Simulation summary

## Al2GaN4Sc in I-4m2
BLYP results
remark: doubtful: it includes the strain energy of another functional's geometry
enthalpy of formation: -1.15 eV/atom

## GeRe8 in I4/mmm
PBEsol results
elastic constant C33: 466.9 GPa
elastic constant C44: 181.2 GPa
Poisson's ratio (Voigt–Reuss–Hill average): 0.341
longitudinal sound speed in the polycrystalline material: 4.854 km/s
polycrystalline shear wave velocity: 2.383 km/s
ΘD (elastic): 325.4 K

## Bi5S5Si in C2/m
r2SCAN results
enthalpy of formation: -0.13 eV/atom

## Ga3AlSe3S in P3m1, at 3 GPa
r²SCAN+D3(BJ) results
cell volume per atom: 22.1 Å³/atom

## C22H14N2 in P21/c, pressurized to 1 GPa
r²SCAN+D3(BJ) results
cell volume per atom: 8.6 Å³/atom
expt.: C22H14N2 (P21/c) at ambient pressure: volume 9.59 Å³/atom (293 K, diffraction)

## Ga2LaZn4 in Cmmm, pressurized to 20 GPa
mBEEF results
DOS within ~0.2 eV of EF: 0.251 states/eV per atom

## GePd3SiTi in P-6m2
RPA@r²SCAN results
enthalpy of formation: -0.45 eV/atom

## In2Ni2Sr in C2/m
TASK results
DOS within ~0.2 eV of EF: 0.589 states/eV per atom

## L12 Pt3Sn in Pm-3m, +2% strain along the [111] axis, no transverse cell relaxation
HSE12s results
DOS within ~0.2 eV of EF: 0.230 states/eV per atom
average vF: 3.880 10⁵ m/s
elastic strain energy: 6.674 meV atom⁻¹
axial stress under uniaxial loading (tensile positive): 6.433 GPa

## carbonyl sulfide in R3m
TASK results
calculated VBM–CBM gap: 6.07 eV

## KUF6 in R-3
HSE06 results
remark: doubtful
Hill shear modulus: 4.45 GPa
VRH Young's modulus: 11.59 GPa
elastic constant C11: 24.39 GPa
elastic constant C12: 13.60 GPa
elastic constant C13: 3.34 GPa
elastic constant C33: 10.84 GPa

## wolframite indium tantalate in P2/c, +2% biaxial strain parallel to (010), zero out-of-plane strain
DD-RSH-CAM results
onset of the high-absorption region (α ≥ 10/μm): 6.367 eV
R at 589 nm: 11.10 %
RI at 589 nm: 1.999
extinction coefficient at 589 nm: 0.000
RI at 193 nm: 2.807
extinction coefficient at 193 nm: 0.191

## ordered Mo0.5W0.5O3 in P4mm, -3% biaxial strain parallel to (001), zero out-of-plane strain
r2SCAN results
remark: without LO-TO splitting
highest-frequency Γ mode without LO–TO splitting: 1135 cm-1

## Al2BiSbO8 in Immm
revTPSS results
remark: doubtful: it includes the strain energy of another functional's geometry
enthalpy of formation: -1.93 eV/atom

## CdPb3Te4 in R-3m, +1.2% isotropic strain within the (0001) plane
PBEsol results
electron effective mass: 0.13 m₀

## Mn3Bi in Cmcm
PBEsol results
magnetic moment per atom: 1.02 μ_B/atom

## W3MoSe4Te4 in Cm
rev-vdW-DF2 results
cell volume per atom: 23.3 Å³/atom

## Sr6AsP2At3 in C2/m, +2% uniaxial strain along [100], other dimensions held
PBEsol results
calculated minimum vertical band gap: 1.465 eV

## Ag8Ga in I4/mmm
WC results
remark: doubtful
DOS within ~0.2 eV of EF: 0.304 states/eV per atom

## MnNi6 in C2/m, on the lattice of MnFe6
HISS results
magnetic moment per atom: 1.22 μ_B/atom

## cubic Laves phase EuRh2, -3.6% biaxial strain parallel to (001), zero out-of-plane strain
PBEsol+U results
magnetic moment per atom: 2.20 μ_B/atom

## AgGa2PSe2 in I-4m2, +0.5% biaxial strain in the (001) plane
r2SCAN results
cell volume per atom: 23.4 Å³/atom

## ordered Zr0.75Ti0.25As in P3m1, pressurized to 2.5 GPa
r2SCAN results
DOS within ~0.2 eV of EF: 0.345 states/eV per atom

## Ga6O12SSr4 in I-43m
SCAN+rVV10 results
enthalpy of formation: -2.45 eV/atom

## iridium monosilicide in P63/mmc
PET-MAD-S 1.6 (machine-learned potential) results
cell volume per atom: 15.0 Å³/atom
expt.: IrSi (Pnma): volume 13.99 Å³/atom (diffraction)

## C12H4I4O2S4 in P-1
optB88-vdW results
remark: doubtful: it includes the strain energy of another functional's geometry
enthalpy of formation: -0.01 eV/atom

## GeNi5 in Cmmm
PET-OMat-S (machine-learned potential) results
Hill shear modulus: 70.40 GPa
VRH Young's modulus: 188.0 GPa
Poisson's ratio (Voigt–Reuss–Hill average): 0.336
longitudinal sound speed in the polycrystalline material: 5.594 km/s
polycrystalline shear wave velocity: 2.783 km/s
ΘD (elastic): 416.2 K

## antimony(III) oxide in R-3c
r2SCAN results
cell volume per atom: 15.6 Å³/atom
expt.: Sb2O3 (Fd-3m): volume 17.34 Å³/atom (diffraction)

## In2Se3Y7 in C2/m, +1.5% isotropic strain within the (001) plane
r2SCAN results
cell volume per atom: 27.7 Å³/atom

## InN2Zr in P4/mmm
HSE06 results
DOS within ~0.4 eV of EF: 0.245 states/eV per atom

## CuSn4 in P3121
HSE06 results
DOS within ~0.4 eV of EF: 0.411 states/eV per atom

## Se8TaZr3 in P2/m
HSE06 results
remark: doubtful: it includes the strain energy of another functional's geometry
total-energy difference E − E(ordered R-3m): 2.147 meV atom⁻¹